DFT results

Crystal  Space group  System  Functional  Remark  Result  experiment
NiPtCoFe  Pmmm  -  rev-vdW-DF2  -  magnetic moment per atom 1.4 μB per atom  Fe0.25Co0.25Ni0.25Pt0.25 (alloy, Fm-3m): saturation moment per atom = 1.456 μB (50 K, isothermal magnetization curve)
stishovite (SiO2)  P42/mnm  -  PBE+D3(BJ)  -  ΔE (vs. C2 phase) -2.22 meV atom⁻¹  -
GeCSi6  R3  -2% biaxial strain parallel to (0001)  DFT (r2SCAN)  -  length of lattice vector a 8.739 Å; c lattice constant 5.692 Å; ρ_calc 3.350 g/cm³; mean NN distance 2.112 Å; shortest C–neighbor distance in the first coordination shell 1.984 Å; first-shell C bond distance (max.) 2.087 Å  -
AlCaCuAs2  Pmmm  -  PBE+D4  -  volume 25 Å³/atom  -
NbO2 (niobium(IV) oxide)  R-3m  -  PBE+D3(BJ)  without LO-TO splitting  highest phonon wavenumber at q = 0 (without LO–TO splitting) 543 1/cm  -
SnCdSeTe  Pmm2  -  PET-OMat-S (machine-learned potential)  -  E_form -0.4 eV atom⁻¹  -
KSb2  Fd-3m  -  optB88-vdW  doubtful  mean density of states in a window of roughly ±0.2 eV centred on E_F 0.830 states/eV per atom  -
Al2Ga5LaO12  R3  -  vdW-DF  -  average electron effective mass 0.30 m0  -
BaTiO3  Amm2  +2.4% biaxial strain in the (100) plane  DFT-PBE  -  frequency of the lowest Γ-point optical mode (negative values denote imaginary frequencies) 133.0 1/cm  -
V2H (divanadium hydride)  I4_1/amd  -1% biaxial strain parallel to (100)  DFT-PBE  -  c lattice constant 6.627 Å; ρ_calc 5.974 g/cm³; mean NN distance 1.782 Å; shortest H–neighbor distance in the first coordination shell 1.781 Å; first-shell H bond distance (max.) 1.783 Å; lattice strain perpendicular to the (100) planes 0.836 %  unstrained V2H (β1, tetragonal, I41/amd): a = 6.001, c = 6.619 Å
cubic BAs  F-43m  -  DFT-PBE  -  average electron effective mass 0.30 m0  -
Ga2InP2As  Imm2  -2.4% uniaxial strain along [100], other dimensions held  PBE+D3(BJ)  -  calculated minimum direct band gap 0.703 eV  -
TiZr2HfO8  Cm  +1.5% strain applied along the [100] axis  DFT-PBE  -  E_strain 0.955 meV atom⁻¹; uniaxial stress (+ tensile, − compressive) 1.549 GPa  -
Ni6Pt2GeSi7  Pm  -  DFT (LDA)  -  mean density of states in a window of roughly ±0.4 eV centred on E_F 0.305 states/eV per atom  -
MoW2Ta  P2/m  -  EAM (force field)  without LO-TO splitting  highest phonon wavenumber at q = 0 (without LO–TO splitting) 243 1/cm  -
NiSm3Si2  Pnma  -  DFT-PBE  -  length of lattice vector a 11.54 Å; cell length b 4.187 Å; c lattice constant 11.52 Å  -
AgCrO2 (silver chromium dioxide)  C2/m  -3% biaxial strain parallel to (100)  optB88-vdW  -  magnetic moment per atom 0.0 μB per atom  -
layered MnLi2O3  -  at 12 GPa  DFT (LDA)  -  length of lattice vector a 4.717 Å; cell length b 8.164 Å; c lattice constant 4.759 Å; ρ_calc 4.487 g/cm³; mean NN distance 1.886 Å; shortest Mn–neighbor distance in the first coordination shell 1.854 Å  MnLi2O3 (C2/m): a = 4.917, b = 8.507, c = 5.012 Å (6 K, neutron powder diffraction, on the paper's own axes); MnLi2O3 (monoclinic, C2/m) at ambient pressure: density = 3.9 g/cm³
BiInNi6  Pmm2  -  DFT-PBE  -  volume 14 Å³/atom  -
Sn2AlGaMn2  P4mm  -  WC  doubtful: the result may owe much to the strain of another method's geometry  mean density of states in a window of roughly ±0.2 eV centred on E_F 0.555 states/eV per atom; spin polarisation near the Fermi level 18.80 %; largest atomic spin magnetic moment 2.442 μB  -
trigonal BaSi2  P-3m1  -4.5% biaxial strain in the (0001) plane  revPBE  -  frequency of the lowest Γ-point optical mode (negative values denote imaginary frequencies) 131.1 1/cm  -
Ni2CoSi6  P-3m1  -  DFT-PBE  -  volume 13 Å³/atom  -
Zr3HfO8  Pmm2  -  r2SCAN+D3(BJ)  doubtful: it includes the strain energy of another functional's geometry  E_form -3.8 eV atom⁻¹  -
Pb2SbTaO6  Amm2  -  DFT-PBEsol  -  E_form -1.7 eV atom⁻¹  -
1T-palladium ditelluride  -  -  BLYP  -  volume 28 Å³/atom  volume = 23.90 Å³/atom (113 K, diffraction)
Zr2HfSiO8  Pm  -  DFT-PBEsol  -  volume 11 Å³/atom  -
SnGe3Se4  Cmmm  -  PET-OMat-S (machine-learned potential)  -  bulk modulus 54 GPa  -
RuSe2 (ruthenium diselenide)  P6_3/mmc  -  PBE+D3(BJ)  -  volume 20 Å³/atom  RuSe2 (Pa-3): volume = 17.41 Å³/atom (diffraction)
ScGe2SbTe5  P3m1  +3% biaxial (0001) strain at constant perpendicular cell length  rev-vdW-DF2  -  E_strain 15.29 meV atom⁻¹; direction-averaged in-plane stress σ_ip (positive for tension) 2.652 GPa  -
ZnMgO2  R-3m  -  MACE-MPA-0 (machine-learned potential)  -  E_form -2.1 eV atom⁻¹  -
In3P2As  P3m1  -  PW91  -  calculated bandgap energy 0.3 eV  -
A15 SnV3  -  +1.5% biaxial strain parallel to (001)  PET-OMat-S (machine-learned potential)  -  E_strain 2.729 meV atom⁻¹; direction-averaged in-plane stress σ_ip (positive for tension) 2.005 GPa  -